C8H11Cl2CuN2 (P-1): theory against experiment

### Volume
| source | value | notes |
|---|---|---|
| measured | 10.51 Å³/atom | 193 K, diffraction |
| r2SCAN+rVV10 | 9.94 Å³/atom | calculated |